Computed values

- orthorhombic MnPtPdNi (space group Pmmm, no. 47), shear strain of +1.8% between the [001] and [100] directions: DFT (LDA) magnetic moment 1.0 μB per atom
- Hf2ZrS3Se3, ultrathin sheet: HSE06@PBE ionization energy 6.2 eV
- trigonal Be2BiBr (space group P3m1, no. 156): PBE+D3(BJ) density 5.604 g/cm³, mean distance to the nearest neighbour 2.427 Å, lattice constant a 4.048 Å, lattice constant c 6.408 Å, mean distance from the Br site to its 4 nearest neighbours 2.511 Å
- Fe4GeSi3 (space group R3), +2% biaxial strain in the (0001) plane: PET-OMat-S (machine-learned potential) volume 12 Å³ per atom
- rhombohedral Ni3TeO6 (space group R3, no. 146), ε_biax = -3% in the (0001) plane: DFT-PBEsol largest spin moment on one atom 1.431 μB, energy relative to the unstrained cell 17.94 meV/atom, mean in-plane stress, positive in tension -9.164 GPa; vs lab value: unstrained Ni3TeO6 (R3): ordered moment = 2.03 μB (for Ni, neutron powder diffraction)
- hexagonal Na4NBr (space group P-6m2, no. 187): DFT-PBE (remark: doubtful) lattice constant c 7.887 Å
- Ni3In2 (space group R-3m), +2.4% shear strain between [11-20] and [1-100]: DFT-PBE mean distance to the nearest neighbour 2.597 Å, shortest distance from In to its first shell of neighbours 2.621 Å, longest distance from In to its first shell of neighbours 2.730 Å
- orthorhombic Ta3As5 (space group Pmmm, no. 47), pressure: 12 GPa: DFT-r2SCAN longest distance from Ta to its first shell of neighbours 2.785 Å, change in volume -6.687 %
- antifluorite Li2S (space group Fm-3m): DFT-r2SCAN highest zone-centre vibration of the computed cell 511.7 cm⁻¹
- tetragonal HS (space group P4_12_12, no. 92): rev-vdW-DF2 (remark: doubtful) hole mass (harmonic mean over directions) 2.966 m_e
- trigonal Hf3V3C4 (space group P3m1, no. 156): DFT-PBE density of states within about 0.2 eV of the Fermi level 0.466 states/eV per atom
- KNaCl2 (space group R-3m): DFT-PBE lattice constant a 4.249 Å, lattice constant c 21.06 Å, density 2.012 g/cm³, mean distance to the nearest neighbour 2.966 Å; vs lab value: Na0.5K0.5Cl (alloy, Fm-3m): density = 2.0368 g/cm³ (directly measured bulk density, includes Schottky defects)
- Zn3In2Si3N8 (space group Pm), -1.5% uniaxial strain along [100]: DFT (LDA) electron effective mass 0.26 electron masses
- monoclinic MgSn6O7 (space group C2/m, no. 12), lattice parameters set to MgZn6O7 values: DFT-PBEsol mean distance to the nearest neighbour 1.961 Å, mean distance from the Sn site to its 6 nearest neighbours 2.247 Å
- TiMoTe4, ultrathin sheet, +2% uniaxial strain along the shortest lattice vector, other dimensions fixed: DFT-PBEsol density of states within about 0.2 eV of the Fermi level 0.727 states/eV per atom, energy relative to the unstrained cell 2.384 meV/atom, uniaxial stress, positive in tension 1.101 N/m
- orthorhombic TaV7N8 (space group Fmm2, no. 42): PET-OMat-S (machine-learned potential) volume 9 Å³ per atom
- Pb2Nb2O7 pyrochlore, -2.4% biaxial strain in (001), no Poisson relaxation: DFT-PBE electron effective mass 0.87 electron masses
- orthorhombic Mo3ReS8 (space group Pmm2, no. 25), ε_biax = -1% in the (010) plane: optB88-vdW density of states within about 0.4 eV of the Fermi level 0.231 states/eV per atom
- CuGeO2, ultrathin sheet, lattice parameters set to CuSnO2 values: DFT (LDA) (remark: doubtful) density of states within about 0.2 eV of the Fermi level 0.229 states/eV per atom
- orthorhombic BiSbO4 (space group Cmmm, no. 65): DFT-PBEsol volume 14 Å³ per atom; vs lab value: BiSbO4 (C2/c): volume = 12.86 Å³/atom (293 K, diffraction)
- tetragonal SrCaGa2H2F8 (space group I4/mmm, no. 139), ε_biax = +2% in the (100) plane: PET-OMat-S (machine-learned potential) energy relative to the unstrained cell 4.553 meV/atom, mean in-plane stress, positive in tension 2.414 GPa
- tetragonal PbZrO3 (space group P4mm, no. 99): DFT (LDA) volume 14 Å³ per atom; vs lab value: PbZrO3 (Pbam): volume = 14.25 Å³/atom (300 K, diffraction)
- cubic TiGe (space group F-43m, no. 216), lattice parameters set to PbGe values: SevenNet-l3i5 (machine-learned potential) longitudinal speed of sound in a polycrystal 3.785 km/s, transverse speed of sound in a polycrystal 1.875 km/s, elastic Debye temperature 194.4 K
- RuCo3Si8 (space group C2/m): DFT-PBE volume 13 Å³ per atom
- In2AlSb3 (space group I-4m2): PET-OMAD-S (machine-learned potential) lowest optical phonon at the zone centre (negative if imaginary) 45.36 cm⁻¹
- trigonal ordered Ga0.5Al0.5As (space group P3m1, no. 156): PBE+D3(BJ) volume 23 Å³ per atom
- tetragonal KScTi2O6 (space group P4/mmm, no. 123), lattice parameters set to KScHf2O6 values: DFT-PBE computed band gap 1.2 eV
- GeSi2N4 (space group Imma), +3.38% shear strain between [010] and [001]: DFT-PBEsol static dielectric constant 14
- tetragonal BaCaF2Cl2 (space group P4mm, no. 99), under uniaxial strain of -0.8% in the [001] direction: DFT (LDA) energy relative to the unstrained cell 0.253 meV/atom, uniaxial stress, positive in tension -0.422 GPa
- SrMg (space group Pm-3m), on the lattice of SrHg: DFT-PBE elastic constant C44 25.92 GPa, Poisson's ratio (Hill average) 0.290, longitudinal speed of sound in a polycrystal 4.188 km/s, transverse speed of sound in a polycrystal 2.278 km/s, elastic Debye temperature 237.2 K
- hexagonal Li3Bi (space group P6_3/mmc, no. 194), under uniaxial strain of -0.8% in the [0001] direction: GLLB-SC hole mass (harmonic mean over directions) 0.301 m_e
- Cu2NiSe3 (space group P-6m2): MACE-MPA-0 (machine-learned potential) volume 20 Å³ per atom